Simulation summary

When NiFe (P4/mmm) is measured, the volume is 11.49 Å³/atom (diffraction).
Q: What does DFT (r2SCAN) give for L10 NiFe (P4/mmm)?
A: The cell volume per atom is 11.2 Å³ per atom.

Task: estimate the optB86b-vdW result for SrPbMgH6 (P3m1) (+3.6% shear strain between [0001] and [1-100]).
Answer: strong-absorption edge at α = 10 × 10⁴ cm⁻¹ 2.870 eV, spectral reflectance at 589 nm 26.62 %, refractive index n (λ = 589 nm) 3.132, extinction coefficient κ (λ = 589 nm) 0.005, refractive index n (λ = 193 nm) 1.492 and extinction coefficient κ (λ = 193 nm) 1.714

Q: What does MS1 give for RhNi5MnTa (Pmmm) (+1.6% uniaxial strain along [010], other dimensions held)?
A: The magnetic moment per atom is 0.74 Bohr magnetons per atom.

Task: estimate the WC result for Cd5S2Se3 (I4/mmm) (-2.4% uniaxial strain along [001]).
Answer: cell volume per atom 21.2 Å³ per atom

Q: What does EAM (force field) give for Al2NiCo2 (R3m)?
A: The GH is 40.41 GPa, the VRH Young's modulus is 110.4 GPa, the c11 is 223.1 GPa, the c12 is 107.9 GPa, the c13 is 82.46 GPa and the c33 is 238.9 GPa.

Task: estimate the DFT (PBEsol) result for strontium zirconium selenide (Pnma).
Answer: calculated minimum direct band gap 0.260 eV

Task: estimate the MACE-MPA-0 (machine-learned potential) result for Na4SrCSe (P-6m2) (remark: doubtful: it relaxed to a cell whose proportions differ from the given one's by over 8%).
Answer: lowest Γ-point phonon frequency excluding acoustic modes (imaginary reported as negative) -158.8 cm-1

Task: estimate the DFT (PBEsol) result for Ag2Se3 (Immm).
Answer: formation energy from the elements 0.10 eV per atom